Simulation summary

When CsAg2RhF6 (R-3) is calculated with HSE12s+SOC, the calculated lowest direct bandgap is 4.592 eV.

When Au<sub>2</sub>N<sub>2</sub>C<sub>2</sub>SO (Pm) is calculated with HSE06+D3, the calculated lowest direct bandgap is 3.320 eV.

We ran DD-r2SCANH on AuCdAlS3 (Cm) and found that its calculated lowest direct bandgap is 1.827 eV.

When Al<sub>3</sub>P<sub>2</sub>As (Imm2) (biaxially strained by +0.5% in the (100) plane) is calculated with HSE06 hybrid DFT, the calculated lowest direct bandgap is 2.250 eV.

We ran GW (G₀W₀@r2SCAN) on Ba<sub>2</sub>SrCdS<sub>4</sub> (Cmmm) and found that its calculated lowest direct bandgap is 2.642 eV.

We ran MS1 on Ruddlesden-Popper Ba2SnO4 (I4/mmm) (+1.5% shear strain between [001] and [100]) and found that its calculated lowest direct bandgap is 3.534 eV.

When RbNaAsH (P3m1) is calculated with DFT-LDA, the calculated lowest direct bandgap is 1.136 eV.

When wolframite-type InVO<sub>4</sub> is calculated with TASK, the calculated lowest direct bandgap is 2.274 eV.

We ran LAK on stannite Cu<sub>2</sub>ZnGeSe<sub>4</sub> (I-42m) (-3.6% strain along [100], no Poisson relaxation) and found that its calculated lowest direct bandgap is 0.473 eV. In the lab, unstrained Cu2ZnGeSe4 (I-4) shows a band gap of 1.38 eV (powder, diffuse reflectance).

We ran r2SCAN+D3(BJ)-ATM on SrPtO3 (Imma) and found that its calculated lowest direct bandgap is 0.428 eV.

We ran r2SCAN0 on Rb2KTcO4 (I-4) and found that its calculated lowest direct bandgap is 3.550 eV.

When SbTeS<sub>2</sub> (P1) (same cell size and shape as AsTeS<sub>2</sub>) is calculated with r2SCAN+D3(BJ), the calculated lowest direct bandgap is 1.018 eV.

We ran HSE06 hybrid DFT on Ba2AlO3Br (P4/nmm) and found that its calculated lowest direct bandgap is 4.968 eV and its direction-averaged hole mass m<sub>h</sub> (harmonic mean) is 1.517 m_0.

When PbHg<sub>2</sub>ZnTe<sub>4</sub> (P-4m2) is calculated with HISS+SOC, the calculated lowest direct bandgap is 1.202 eV and the direction-averaged hole mass m<sub>h</sub> (harmonic mean) is 0.584 m_0.

When B<sub>3</sub>AlSb<sub>4</sub> (Pm) is calculated with HSE06 hybrid DFT, the calculated lowest direct bandgap is 0.704 eV.

We ran HSE06 hybrid DFT on Be4Si3CN8 (C2) (-1.2% uniaxial strain along [001]) and found that its calculated lowest direct bandgap is 4.934 eV.

When CsYTe<sub>2</sub> (P-3m1) is calculated with HSE06 hybrid DFT, the calculated lowest direct bandgap is 2.307 eV.

When ordered MgS<sub>0.25</sub>Te<sub>0.75</sub> (Cm) (biaxially strained by -2% in the (001) plane) is calculated with DFT-LDA, the calculated lowest direct bandgap is 1.904 eV.

We ran evGW@r2SCAN on CsKRb2Mg4P4 (I4mm) (-1% biaxial strain in the (100) plane) and found that its calculated lowest direct bandgap is 3.077 eV.

We ran HISS on famatinite-type Cu<sub>3</sub>AsSe<sub>4</sub> (+0.8% [001] uniaxial strain) (remark: doubtful) and found that its calculated lowest direct bandgap is 0.968 eV. When unstrained Cu3AsSe4 (I-42m) is measured, the band gap is 0.88 eV (298 K).

We ran HSE06 hybrid DFT on MgZn2O3 (I4/mmm) and found that its calculated lowest direct bandgap is 4.423 eV. In experiments on MgZn2O3 (alloy, P63mc), the band gap is 3.99 eV (film, optical transmission).

When Sr<sub>2</sub>ZnO<sub>2</sub>Br<sub>2</sub> (C2/m) (biaxially strained by -1% in the (100) plane) is calculated with HSE06 hybrid DFT, the calculated lowest direct bandgap is 5.203 eV.

When MgSiS3 (R-3) is calculated with r2SCAN+D3(BJ), the calculated lowest direct bandgap is 2.274 eV.

When BeHgZnS3 (Imm2) (+0.75% biaxial strain in the (100) plane) is calculated with ωB97X, the calculated lowest direct bandgap is 7.091 eV.